Computed values

Au1 Cl1 Cs1 Rb1 in #216
functional: DFT (PBEsol)
hole mass (harmonic mean over directions): 1.579 m_e
shear modulus (Hill average): 8.32 GPa
Young's modulus (Hill average): 21.33 GPa
elastic constant C11: 32.19 GPa
elastic constant C12: 8.39 GPa

B4 Co5 Ni1 Sc2 in #65
functional: DFT (r2SCAN)
remark: doubtful: the cell and its end members may not have kept one structure
energy of mixing from ScCo3B2 and ScNi3B2 in the P6/mmm structure: -9.658 meV/atom

Co1 Cr2 in #227, ε_biax = -0.5% in the (111) plane
functional: DFT (r2SCAN)
energy relative to the unstrained cell: 0.780 meV/atom
mean in-plane stress, positive in tension: -2.227 GPa

Cu6 Ga1 Zn1 in #187
functional: DFT (r2SCAN)
lattice constant a: 5.136 Å
lattice constant c: 4.202 Å
density: 8.934 g/cm³
mean distance to the nearest neighbour: 2.553 Å

silicon(IV) oxide in #14, ε_biax = -2.4% in the (001) plane
functional: DFT (r2SCAN)
volume: 13.8 Å³ per atom
observed: unstrained SiO2 (P3221): volume 12.58 Å³/atom (298 K, diffraction)

Au1 Ga1 Zr1 in #216
functional: LMBJ
electron effective mass: 0.44 electron masses

Ta2V3Cu in R-3m
functional: BEEF-vdW
density of states within about 0.2 eV of the Fermi level: 1.248 states/eV per atom

Cd4 Pb1 S3 Se2 in #12
functional: PET-MAD-S 1.6 (machine-learned potential)
remark: without LO-TO splitting
highest zone-center phonon: 242 cm⁻¹

9R copper
functional: TM
calculated band gap: 0.00 eV
observed: Cu (phase not stated): band gap 0 eV (a metal, no gap)

Zr2NiAu in P4mm
functional: r2SCAN-L
remark: doubtful: it includes the strain energy of another functional's geometry
formation energy: -0.37 eV per atom

Al3 Mo1 W2 in #10
functional: DFT (PBEsol)
lowest optical phonon at the zone centre (negative if imaginary): 58.98 cm⁻¹

Ge1 Li2 S1 Se2 in #36
functional: evGW0@r2SCAN
calculated smallest direct gap: 3.967 eV

Nb1 O6 Pb2 Zr1 in #160
functional: SevenNet-l3i5 (machine-learned potential)
elastic constant C44: 38.64 GPa
Poisson's ratio (Hill average): 0.360
longitudinal speed of sound in a polycrystal: 4.699 km/s
transverse speed of sound in a polycrystal: 2.199 km/s
elastic Debye temperature: 301.6 K

Ba3Lu2O6 in I4/mmm
functional: SCAN+rVV10
electron effective mass: 1.14 electron masses

Al1 Ga1 In2 P3 Sb1 in #8, ε_biax = -1% in the (001) plane
functional: hybrid DFT (HSE06)
remark: without LO-TO splitting
highest zone-center phonon: 394 cm⁻¹

Cu2 Mo1 Ni1 in #99
functional: DFT (r2SCAN)
remark: without LO-TO splitting
highest zone-center phonon: 273 cm⁻¹

LiIn2SbS2 in I-4m2
functional: PET-OMat-S (machine-learned potential)
shear modulus (Hill average): 17.60 GPa
Young's modulus (Hill average): 45.13 GPa
elastic constant C11: 75.86 GPa
elastic constant C12: 15.75 GPa
elastic constant C13: 26.15 GPa
elastic constant C33: 36.61 GPa

Al2 B1 Pt6 in #225
functional: LAK
remark: doubtful: it includes the strain energy of another functional's geometry
formation energy: -0.54 eV per atom

Pb4 Se5 Sr1 in #71
functional: hybrid DFT (HSE06)
calculated smallest direct gap: 1.390 eV

RuN2 in Pnnm
functional: hybrid DFT (HSE06)
volume: 8.8 Å³ per atom

As2 Ba1 Ni1 in #63
functional: hybrid DFT (HSE06)
calculated band gap: 0.00 eV

BaSrMo2O8 in I-4m2
functional: DFT (PBEsol)
formation energy: -2.60 eV per atom

C4 Hf2 Nb1 V1 in #65, keeping the VTa₂NbC₄ lattice
functional: r2SCAN+SOC
density of states within about 0.2 eV of the Fermi level: 0.363 states/eV per atom

Ge1 K4 Se2 Sn1 Te2 in #6
functional: DFT-LDA
hole mass (harmonic mean over directions): 0.346 m_e
energy of mixing from K2SnSeTe and K2GeSeTe in the P21/m structure: -1.186 meV/atom

C1 N3 Nb2 V2 in #6
functional: PET-MAD-S 1.6 (machine-learned potential)
formation energy: -1.05 eV per atom

ordered GaP₀.₄As₀.₆ in #8, 6 GPa
functional: hybrid DFT (HSE06)
remark: without LO-TO splitting
highest zone-center phonon: 400 cm⁻¹

Tl2SeBr6 in I4/m
functional: DFT (r2SCAN)
formation energy: -0.68 eV per atom

Au1 Ta1 in #129, -1.2% uniaxial deformation along [100]
functional: hybrid DFT (HSE06)
calculated band gap: 0.00 eV

F1 La1 O3 Se1 in #2, [001] axis strained by -4.5%, remaining dimensions unchanged
functional: r2SCAN+D4
mean electronic relative permittivity: 2.845
long-wavelength refractive index (mean over directions): 1.687

Al2 C4 Ti1 W5 in #156
functional: mBEEF
remark: doubtful: it includes the strain energy of another functional's geometry
formation energy: 0.02 eV per atom

NbS in P-6m2, -1% biaxial strain in the (10-10) plane
functional: DFT (r2SCAN)
volume: 15.4 Å³ per atom
observed: unstrained NbS (P-6m2): volume 15.55 Å³/atom (diffraction)

CsKIn2Pb2 in P4mm
functional: hybrid DFT (HSE06)
formation energy: -0.24 eV per atom